Computed values

Zr6SnSi (Pm-3) by LDA => formation energy -0.42 eV/atom
Al₄InP₃As₂ (I4̄m2, no. 119) by PET-OMAD-S (machine-learned potential) (remark: without LO-TO splitting) => highest zone-center phonon frequency 439 cm-1
Ca2MnO3 (P-3m1) by PBEsol => volume 12.5 Å³/atom
Pt₄HfSe₉Te (P3m1, no. 156), +0.8% biaxial strain in the (0001) plane by HSE06+D3(BJ) => calculated band gap 0.00 eV
Al₃Ni₂Mn (P4/mmm, no. 123) by HSE06 (remark: doubtful) => formation energy -0.53 eV/atom
ZnAl₂Mo₃V₆ (Immm, no. 71) by HISS => density of states within about 0.4 eV of the Fermi level 0.599 states/eV per atom, highest zone-centre vibration of the computed cell 387.7 cm⁻¹
InGa3Ge4O14 (R-3m) by r2SCAN => highest zone-centre vibration of the computed cell 912.8 cm⁻¹
YCuAl (P-62m) by PBEsol => phonon-limited resistivity at 300 K 26.1 μΩ cm
Sn₂CuNiCo (P3m1, no. 156), on the lattice of CoNiCuAl2 by PET-OMat-S (machine-learned potential) => lowest optical phonon at the zone centre (negative if imaginary) 132.5 cm⁻¹
InAlAg₂O₄ (C2/m, no. 12) by PBEsol (remark: doubtful: it relaxed to a cell whose proportions differ from the given one's by over 8%) => volume 12.8 Å³/atom
AlCuPdRh (F4̄3m, no. 216) by r2SCAN => density of states within about 0.2 eV of the Fermi level 0.259 states/eV per atom, mean Fermi velocity 6.729 10⁵ m/s
TlCdKCl₆ (P312, no. 149) by r2SCAN (remark: without LO-TO splitting) => highest zone-center phonon frequency 248 cm-1
Ga₃In₂BP₆ (Pmm2, no. 25) by HSE06 => formation energy -0.27 eV/atom
ordered Sc₀.₇₅In₀.₂₅N (Pmmm, no. 47), -2.4% biaxial strain in the (010) plane by r2SCAN => calculated band gap 1.12 eV
Ti2Ru3IrAl2 (I-4m2) by HSE06 => density of states within about 0.2 eV of the Fermi level 0.367 states/eV per atom
Zn₂AlFe₉ (P3̄m1, no. 164) by PBEsol => calculated band gap 0.00 eV
ordered Ga₀.₅Al₀.₅N (Pmn2₁, no. 31) by DD-PBE0 => calculated smallest direct gap 4.668 eV
PdCaTe (F4̄3m, no. 216) by LAK => formation energy -1.11 eV/atom
Sn₄CuPd₂ (R3̄m, no. 166) by r2SCAN => formation energy -0.27 eV/atom
WCsBr₆ (R3̄m, no. 166), +4.5% biaxial strain in the (0001) plane, other dimensions held by PBEsol => density of states within about 0.2 eV of the Fermi level 1.355 states/eV per atom, energy relative to the unstrained cell 7.509 meV/atom, mean in-plane stress, positive in tension 0.584 GPa
MoNb₄Ta (Cmmm, no. 65), +2% uniaxial strain along [100] by HSE06 => volume 17.5 Å³/atom
ScCu3Ga2O6 (P-3m1) by PBEsol (remark: doubtful) => hole mass (harmonic mean over directions) 8.770 m_e
Pb3CdTe3S (Pmmm) by SevenNet-l3i5 (machine-learned potential) => shear modulus (Hill average) 20.45 GPa, Young's modulus (Hill average) 52.80 GPa, highest zone-centre vibration of the computed cell 174.0 cm⁻¹, Poisson's ratio (Hill average) 0.291, longitudinal speed of sound in a polycrystal 3.033 km/s, transverse speed of sound in a polycrystal 1.647 km/s
L12 Al₃Zr (Pm3̄m, no. 221), at 12 GPa by EAM (force field) (remark: without LO-TO splitting) => highest zone-center phonon frequency 327 cm-1
InAuNiPd (Pmmm, no. 47), -2% biaxial strain in the (001) plane by PBEsol (remark: doubtful) => mean Fermi velocity 4.220 10⁵ m/s
CuZn₂ (P4/nmm, no. 129) by OFR2 => density of states within about 0.2 eV of the Fermi level 0.215 states/eV per atom
InGa2Te2Se (Cm), +1.5% biaxial strain in the (001) plane by r2SCAN+D3(BJ) => volume 31.3 Å³/atom
BSi₂P (I4̄2d, no. 122) by TPSSh => calculated band gap 0.84 eV
SnPtSeS₂ (C2/m, no. 12) by r2SCAN+rVV10 => lattice constant a 15.09 Å, lattice constant b 3.640 Å, lattice constant c 9.592 Å, density 6.173 g/cm³, mean distance to the nearest neighbour 2.388 Å, β of the conventional cell 111.1 °
tetragonal TiSrO₃ (I4/mcm, no. 140), +1% uniaxial strain along [100] by PBEsol0 => calculated band gap 4.01 eV; vs expt.: unstrained TiSrO3 (perovskite, I4/mcm): band gap = 3.22 eV (single crystal, 8 K, photoluminescence)
GaIn₂La₃ (P3̄m1, no. 164), +1.5% uniaxial strain along [11-20], other dimensions held by r2SCAN+D3(BJ) => density of states within about 0.2 eV of the Fermi level 0.489 states/eV per atom, energy relative to the unstrained cell 1.954 meV/atom, uniaxial stress, positive in tension 1.395 GPa
Al2BAs3 (Imm2), -0.5% biaxial strain in the (100) plane by HSE06 => calculated band gap 1.44 eV